* OsZrGe (space group No. 189): PBEsol average volume per atom 16.3 A^3/atom
* Sn₃Ge₄C (space group No. 156), under an applied pressure of 1.5 GPa: GFN1-xTB (tight binding) average volume per atom 22.9 A^3/atom
* AlAg₂Ba (space group No. 166): PBEsol bulk elastic modulus 46 GPa
* TaB₂F₈ (space group No. 12): HSE06 (remark: doubtful: it includes the strain energy of another functional's geometry) enthalpy of formation -2.42 eV atom⁻¹
* Mg3BN3 (space group P4/mmm), at 12 GPa: MS-PBEl computed band gap 0.42 eV
* AlAgS₂ (space group No. 156), biaxial ε_∥ = +1%, (101̄0) plane: PBEsol lowest Γ-point phonon frequency excluding acoustic modes (imaginary reported as negative) 39.21 1/cm
* ordered Cs₀.₂₅K₀.₇₅H (space group No. 139), under an applied pressure of 4.5 GPa: DD-r2SCANH computed band gap 4.83 eV
* YAlHfN2 (space group C2/m): optB88-vdW (remark: doubtful: it includes the strain energy of another functional's geometry) E_mix (ref. Al₂HfN₂ and Y₂HfN₂, both R3̄m) -67.38 meV/atom
* CdAg₂SiSe₂Te₂ (space group No. 5): r²SCAN Hill shear modulus 14.48 GPa, E_Hill 39.31 GPa, Poisson's ratio (Hill) 0.358, v_L (polycrystal) 3.413 km/s, polycrystalline shear wave velocity 1.606 km/s
* ordered HfS₀.₅Se₁.₅ (space group No. 12): r2SCAN+D3(BJ) (remark: doubtful) CBM effective mass 0.50 m_e
* Hf2NbSe2Te4 (space group P3m1): HSE06+D3(BJ) bulk elastic modulus 43 GPa
* rutile SnO2 (space group P42/mnm): PBEsol average volume per atom 12.2 A^3/atom [measured: volume 11.91 Å³/atom (diffraction)]
* Al₂TlMn (space group No. 139): PET-OMat-S (machine-learned potential) (remark: not the ground state) lowest Γ-point phonon frequency excluding acoustic modes (imaginary reported as negative) 65.07 1/cm
* SnCoMnTi (space group No. 216), biaxial ε_∥ = -1.5%, (001) plane: HSE06 computed band gap 0.92 eV
* InGa3As4 (space group R3m): HSE06 enthalpy of formation -0.42 eV atom⁻¹
* IrCsSe₂ (space group No. 166), fixed CsIrS₂ cell: r²SCAN (remark: without LO-TO splitting) maximum zone-center phonon frequency (no LO-TO splitting) 247 1/cm
* AlGaB₃N₅ (space group No. 160), under an applied pressure of 5 GPa: BEEF-vdW computed band gap 2.67 eV
* Ag₂BaSi₂ (space group No. 139), biaxial ε_∥ = -2%, (110) plane: PBEsol average volume per atom 20.4 A^3/atom
* PbAg₂SrCl₆ (space group No. 148): r2SCAN+rVV10 average volume per atom 28.4 A^3/atom
* antipolar orthorhombic HfO₂: r²SCAN (remark: without LO-TO splitting) maximum zone-center phonon frequency (no LO-TO splitting) 784 1/cm [measured: HfO2 (monoclinic, P21/c): highest zone-centre phonon 774 cm⁻¹ (highest Raman-active mode, Raman spectroscopy)]
* NaSrSb (space group F-43m): r²SCAN average volume per atom 37.2 A^3/atom
* MoCs₂OBr₅ (space group No. 107), biaxial ε_∥ = +1.5%, (001) plane: PBEsol+SOC max. atomic spin moment m_s 0.806 μ_B, largest orbital moment magnitude on any atom 0.022 μ_B
* B6P2AsSb3 (space group P3m1), -2.4% biaxial strain in the (10-10) plane: HSE06 average volume per atom 14.4 A^3/atom
* HgCu₂O₄ (space group No. 141): rVV10 (remark: doubtful: it includes the strain energy of another functional's geometry) enthalpy of formation -0.52 eV atom⁻¹